* Na₄SrBi₂ (R-3m): r2SCAN with spin-orbit coupling E_inv (r2SCAN, negative for inverted bands) 0.12 eV
* Na₅InO₄ (P-42m): HSE06 calculated band gap 2.93 eV
* BiTa₂TeSe₃ (R3m): r2SCAN+rVV10, from the Fermi surface average Drude plasma frequency 3.02 eV
* Th₂O₃S (P4/nmm), temperature: 300: Boltzmann equation in PET-MAD, on a structure that the potential relaxed and DFT didn't average κL at room temperature (MLIP, BTE) 6.44 W/mK, lattice thermal conductivity along the most conductive direction at room temperature from the Boltzmann transport equation with a machine-learned potential 7.96 W/mK, phonon thermal conductivity κph in the direction where it is lowest, from the Boltzmann equation with an ML potential at room temperature 3.41 W/mK, κL anisotropy (max/min) at room temperature from the phonon BTE with an ML potential 2.34, direction-averaged LTC in the isotopically pure limit at room temperature (MLP-based phonon BTE) 6.45 W/mK, phonon ⟨Γ/ω⟩ at room temperature (MLIP, BTE) 2.1 %
* ZrOsBe (Pnma): PBEsol crystallographic density Dx 11.26 g/cm3, total DOS at the Fermi energy 0.42 per eV per atom
* Zn₄SbBr₅ (Pmm2): r2SCAN+rVV10 calculated Kane energy EP of the lowest direct interband transition 0.24 eV
* NaCaAs (Pnma): r2SCAN+rVV10 lowest zone-centre optical mode frequency 74 1/cm, maximum zone-center phonon frequency with LO-TO splitting 246 1/cm
* LiTa₃C₄ (Pm-3m): r2SCAN formation energy from the elements -0.32 eV per atom
* LaBeSi (P-6m2): r2SCAN maximum local magnetic moment 0.21 Bohr magnetons, spontaneous magnetization 0.14 T, magnitude of the spin polarization at the Fermi level 29 %, magnetic energy difference ΔE = E_other − EFM (lowest-energy other order) 66 meV per magnetic atom
* NaSm(CO₃)₂ (R-3): HSE06 (remark: 4f levels left out) calculated band gap 6.40 eV
* TiPdCu₄ (F-43m): r2SCAN crystallographic density Dx 8.89 g/cm3, cohesive energy 4.27 eV per atom, total DOS at the Fermi energy 0.328 per eV per atom
* Ag3SI (R3): r2SCAN+rVV10 volume 23.0 Å³/atom; vs measured: volume = 23.27 Å³/atom (diffraction)
* Li₃AgCr₂O₈ (P-1): r2SCAN crystallographic density Dx 3.59 g/cm3, formation energy with respect to competing phases 36 meV per atom, cohesive energy 4.53 eV per atom
* cubic trisodium antimonide (Fm-3m): r2SCAN formation energy with respect to competing phases 23 meV per atom
* La₂ReO₅(CN) (Pm): r2SCAN+rVV10 volume 14.1 Å³/atom
* Y₂GeI₂ (R-3m): r2SCAN+rVV10 highest hole effective mass in any crystal direction 9.10 m_e, splitting between the top two valence bands at the VBM 0.00 eV, minimum interband spacing to the next-higher band over near-edge electron states 2.36 eV, minimum VB1–VB2 splitting over states near the VBM 0.00 eV, abs(Ec↑ − Ec↓) 0.00 eV, abs(Ev↑ − Ev↓) 0.00 eV